First-principles data

Heusler Pd2HfAl in Fm-3m / HSE06+D3 / cell parameter a 6.300 Å; vs observed: a = 6.376 Å (polycrystal, powder XRD)
mullite-type Bi2Fe4O9 / r²SCAN / cell parameter a 8.010 Å / lattice parameter b 8.455 Å / unit-cell edge length c 6.008 Å; vs observed: a = 7.975, b = 8.441, c = 6.004 Å (orthorhombic Pbam, 200 K, neutron powder diffraction, on the paper's own axes)
half-Heusler ZrCoSb in F-43m / optB88-vdW / cell parameter a 6.093 Å; vs observed: a = 6.068 Å (MgAgAs type (half-Heusler))
Ca5(PO4)3F in P63/m / HSE06+D3 / cell parameter a 9.293 Å / unit-cell edge length c 6.817 Å; vs observed: a = 9.368, c = 6.884 Å (hexagonal)